How well do first-principles methods describe TlSe-type TlInTe2?

Volume. Calculations give 30.14 Å³/atom with LDA, 31.54 Å³/atom with PET-OMAD-S (machine-learned potential), 31.48 Å³/atom with PBEsol, 36.01 Å³/atom with CHGNet 0.3.0 (machine-learned potential), 34.09 Å³/atom with r²SCAN, 30.7 Å³/atom with HSE06+D3, 34.07 Å³/atom with PET-MAD-S 1.6 (machine-learned potential) and 34.91 Å³/atom with PET-OMat-S (machine-learned potential). Experiment gives 32.38 Å³/atom (diffraction) and 32.28 Å³/atom (diffraction).

Lattice thermal conductivity at 300 K. Calculations give 0.483 W/(m K) with PBEsol. Measurements give 0.5 W/(m K) (thermal conductivity, TlSe type) and 0.46 W/(m K) (thermal conductivity, 303 K, lattice part).

Debye temperature. Calculations give 129.6 K with PET-MAD-S 1.6 (machine-learned potential), 149.8 K with PBEsol and 137.1 K with PET-OMAD-S (machine-learned potential). In the lab it is 148 K (TlSe type).

Lattice constant a. Calculations give 8.404 Å with PBEsol and 8.26 Å with LDA. Measurements give 8.494 Å and 8.478 Å (diffraction).

Bulk modulus. Calculations give 26.67 GPa with PBEsol, 20.89 GPa with PET-MAD-S 1.6 (machine-learned potential), 29 GPa with HSE06+D3 and 23.72 GPa with PET-OMAD-S (machine-learned potential). In the lab it is 19.4 GPa (tetragonal TlSe-type (B37), powder, high-pressure synchrotron XRD).

Band gap. Calculations give 0.65 eV with GLLB-SC, 0.15 eV with WC, 0.48 eV with r²SCAN+rVV10, 1.23 eV with PBE0, 0.85 eV with AK13, 0.59 eV with HSE06@PBE, 0.15 eV with PBEsol, 0.32 eV with r²SCAN, 0.63 eV with HSE06+D3, 0.00 eV with PBE, 0.45 eV with rSCAN, 0.67 eV with HSE06, 0.16 eV with rev-vdW-DF2 and 0.00 eV with LDA. Experiment gives 0.86 eV (indirect).